DFT results

| Compound | Symmetry | System | Functional | Remark | Result | experimental value |
|---|---|---|---|---|---|---|
| orthorhombic UCu2 | Cmcm | - | optPBE-vdW | doubtful: the cell isn't fully relaxed | average DOS within approximately ±0.2 eV of the Fermi level 3.261 states/eV per atom; largest local magnetic moment (spin contribution) 0.000 μ_B | - |
| tetragonal Ca5Pb4Al | P4/mmm | P = 0.5 GPa | BEEF-vdW | - | average DOS within approximately ±0.2 eV of the Fermi level 0.406 states/eV per atom | - |
| hexagonal Ti4C2AsSe | P-6m2 | fixed Hf4C2AsSe cell | r²SCAN | - | average DOS within approximately ±0.2 eV of the Fermi level 0.545 states/eV per atom | - |
| rhombohedral Ca4Ag3Ge | R-3m | uniaxially strained by +1.6% along [11-20] | mBEEF | - | average DOS within approximately ±0.2 eV of the Fermi level 0.428 states/eV per atom | - |
| tetragonal SrMnGe | P4/nmm | - | LDA | - | average DOS within approximately ±0.2 eV of the Fermi level 0.703 states/eV per atom; degree of spin polarisation around EF -12.52 %; largest local magnetic moment (spin contribution) 2.003 μ_B; MCA energy (positive for easy-axis anisotropy) 0.215 meV atom⁻¹; magnetocrystalline anisotropy constant K (K > 0 for an easy axis) 1.517 MJ/m³; mL (most magnetic element) 0.044 μ_B | ordered moment = 3.29 μB (powder, for Mn, neutron diffraction) |
| SrO4 | P2/m | - | LDA | doubtful: a missing or small moment may come from starting with too little spin, or none | average DOS within approximately ±0.2 eV of the Fermi level 1.165 states/eV per atom | - |
| rhombohedral In4GaP4Bi | R3m | (0001) in-plane biaxial strain of -1% | GGA-PBEsol | - | average DOS within approximately ±0.2 eV of the Fermi level 0.165 states/eV per atom; strain energy 1.589 meV atom⁻¹; average in-plane normal stress (+ tensile, − compressive) -1.023 GPa | - |
| rhombohedral SnGe3C6 | R3m | - | GGA-PBEsol | - | average DOS within approximately ±0.2 eV of the Fermi level 0.179 states/eV per atom | - |
| monoclinic Hf2TaSe6 | C2/m | - | r²SCAN+D3(BJ) | - | average DOS within approximately ±0.2 eV of the Fermi level 0.304 states/eV per atom | - |
| Bi-IV | - | (010) in-plane biaxial strain of -0.75% | GGA-PBEsol | - | average DOS within approximately ±0.2 eV of the Fermi level 0.547 states/eV per atom; strain energy 0.671 meV atom⁻¹; average in-plane normal stress (+ tensile, − compressive) -0.604 GPa | - |
| trigonal Lu3PBi2 | P-3m1 | - | r²SCAN | - | average DOS within approximately ±0.2 eV of the Fermi level 0.184 states/eV per atom | - |
| Ba3GeAlSn2 | Imm2 | -3% uniaxial strain along [100] | r²SCAN | - | average DOS within approximately ±0.2 eV of the Fermi level 0.494 states/eV per atom; strain energy 6.582 meV atom⁻¹; uniaxial stress (tension positive) -1.980 GPa | - |